Simulation summary

According to r2SCAN, SrAlGeH (space group P3m1) (under biaxial strain of +2% in the (10-10) plane, other dimensions fixed) has a strain energy of 5.667 meV/atom, a mean in-plane normal stress in the tension-positive convention of 2.331 GPa and a directionally averaged hole effective mass (harmonic mean) of 0.998 mₑ.

According to HSE06+D3(BJ), C5H5N3O (space group P-1) (at 2 GPa) has a cell volume per atom of 9 Å^3/atom. Measurements on C5H5N3O (P-1) at ambient pressure find a volume of 9.55 Å³/atom (10 K, diffraction).

At the SevenNet-l3i5 (machine-learned potential) level, Cd2Hg2STe3 (space group R3m) shows a frequency of the lowest Γ-point optical mode (negative values denote imaginary frequencies) of 18.21 cm-1.

At the HSE06+D3(BJ) level, ordered Ga0.5Al0.5Sb (space group P63mc) (remark: doubtful) shows a near-Fermi-level density of states (DOS, window half-width ≈ 0.2 eV) of 0.149 states/eV per atom.